Calculated properties

formula, symmetry, case, method, remark, result, experiment
monoclinic ordered W0.5Mo0.5S2, "Cm, #8", "Bi_{Mo} (site 1 of 2), 1-in-6 replacement", r2SCAN+D3(BJ)-ATM, doubtful, net spin moment of the cell 0.340 μB; largest spin moment on one atom 0.111 μB, -
tetragonal Ag1 In5 Te8, "P-42m, #111", -, HSE06, -, theoretical widest gap near the Fermi level 1.121 eV; theoretical gap between filled and empty levels 1.121 eV, band gap 1.11 eV (optical)
hexagonal Co6 Ge5 Mn6 W1, "P-62m, #189", dopant pair: middle, AM05, doubtful: it includes the strain energy of another functional's geometry, interaction energy of the pair (negative for attraction) -0.098 eV, -
tetragonal Nb2 Rh1, "I4/mcm, #140", -, r2SCAN, -, density of states within about 0.2 eV of the Fermi level 0.778 states/eV per atom, -
Ag5Cu4, P31m, -, PBEsol, -, volume 14.5 Å³ per atom, -
monoclinic B2 Ba2 O6 Sr1, "C2/m, #12", "V_{B}^{×}, 33 atoms/cell", HSE06, -, theoretical gap between filled and empty levels 2.324 eV; net spin moment of the cell 3 μB; largest spin moment on one atom 0.938 μB, -
monoclinic Ba1 Hf2 O5, "C2/m, #12", -, rev-vdW-DF2, -, theoretical widest gap near the Fermi level 3.656 eV; theoretical gap between filled and empty levels 3.656 eV, -
tetragonal Ag1 In1 Zr2, "P4/mmm, #123", "Cd_{Ag}, 1-in-8 replacement", LDA, doubtful: it includes the strain energy of another functional's geometry, substitution energy -0.07 eV, -
cubic Au1 P1 Sr1, "P213, #198", "(001) surface, slab thickness = 6.5 Å", HISS, -, theoretical band gap 0.52 eV, -
hexagonal Ca1 Cu2 Si1, "P63/mmc, #194", -, HSE06, -, theoretical band gap 0.00 eV, -
orthorhombic Ga2 La1 Zn2, "Fmmm, #69", -, AM05, -, density of states within about 0.4 eV of the Fermi level 0.340 states/eV per atom, -
rhombohedral Mo2 Ta1 W2, "R-3m, #166", "(10-11) surface, slab thickness = 11.2 Å", LDA, -, work function 3.51 eV, -